Calculated properties

| formula | space group | system | theory | result | measured |
|---|---|---|---|---|---|
| NbV3O8 | P2/m | - | HSE06 | computed Eg^dir 1.93 eV; mass density 4.96 g/cm3; energy above the lowest-energy combination of other phases 28 meV per atom | - |
| LuNi4As2 | P4_2/mnm | - | r2SCAN | magnetic moment per atom 0.00 μ_B/atom | - |
| Cu2ZnGeSe2S2(110) slab | Pmn2_1 | - | r2SCAN | surface energy per unit area 0.30 J m⁻² | - |
| ilmenite silver metaantimonate | - | - | r2SCAN | cell volume per atom 13.8 Å^3/atom | AgSbO3 (Fd-3m): volume = 13.44 Å³/atom (298 K, diffraction) |
| K2BaMnV2O8(11-20) slab | P-3m1 | - | r2SCAN | surface energy per unit area 0.58 J m⁻² | - |
| Hg3Se2Cl2 | I2_13 | - | HSE06 | computed E_gap 2.89 eV | band gap = 3.2 eV (diffuse reflectance) |
| CuAlSnSe4 | I-4 | - | HSE06 | computed Eg^dir 1.63 eV | - |
| FeCoSi | Pnma | - | PBEsol | E_f -0.45 eV per atom | - |
| Hg3Te2Cl2(310) slab | I2_13 | - | r2SCAN+rVV10 | surface energy per unit area 0.41 J m⁻² | - |
| GdHg3 | P6_3/mmc | - | r2SCAN | maximum local moment m_max 7.20 Bohr magnetons; μ_0M_s 0.00 T; modulus of the electron spin polarization P(EF) 0.00 %; magnetic energy difference ΔE = E_other − EFM (lowest-energy other order) -13 meV per magnetic atom | - |
| InV4Te8 | C2/m | double counting: fixed, bands: r2scan, kelvin: 600 | r2SCAN+DMFT at 600 K with a fixed double counting, paramagnetic | energy gap from paramagnetic DMFT 0.0 eV; long-time μ_loc (DMFT) 1.91 Bohr magnetons; instantaneous local moment from dynamical mean-field theory 2.469 Bohr magnetons | - |
| PrAsTe | Pnma | - | HSE06 | mass density 6.89 g/cm3; energy above the lowest-energy combination of other phases -63 meV per atom | - |